Calculated properties

[PBEsol] rhombohedral CdZn4S4Te (R3m, No. 160), (010)-oriented surface, 8.0 Å slab: VBM depth below vacuum = 5.60 eV
[LDA] hexagonal W3AlC2 (P63/mmc, No. 194), Ga-for-Al substitution, 16.7% Ga doping: electronic DOS in a window of about ±0.4 eV centered on the Fermi energy = 0.602 states/eV per atom
[MACE-MPA-0 (machine-learned potential)] orthorhombic CuAgCr2Ti2S8 (Imm2, No. 44): highest Gamma-point phonon wavenumber of the calculated cell = 355.9 cm^-1, ΔE_mix vs. Imma CuCrTiS4 and Imma AgCrTiS4 = 9.169 meV/atom
[LDA] tetragonal Ba2HfO4 (I4/mmm, No. 139), (001)-oriented surface, 6.8 Å slab (remark: doubtful: it includes the strain energy of another functional's geometry): surface energy γ = 0.81 J m-2
[PBEsol] CdTe, (110)-oriented film, ca. 14 Å thick, outermost tellurium exchanged for selenium: mean NN distance = 2.699 Å, vertical height h between the lowest and highest atoms = 11.39 Å, distance from a substituted site to the nearest host atom in the film = 2.614 Å
[LDA] monoclinic Se (C2, No. 5) (remark: doubtful: it relaxed to a cell whose proportions differ from the given one's by over 8%): volume = 23.1 Å^3/atom [expt.: Se (P21/c): volume = 30.13 Å³/atom (diffraction)]
[r2SCAN] tetragonal NbW4 (I4/mmm, No. 139), (110)-oriented surface, 4.5 Å slab: theoretical band gap = 0.00 eV
[r2SCAN] PdNiZn2 (Pmmm) (remark: doubtful: it includes the strain energy of another functional's geometry): formation energy per atom = -0.39 eV atom⁻¹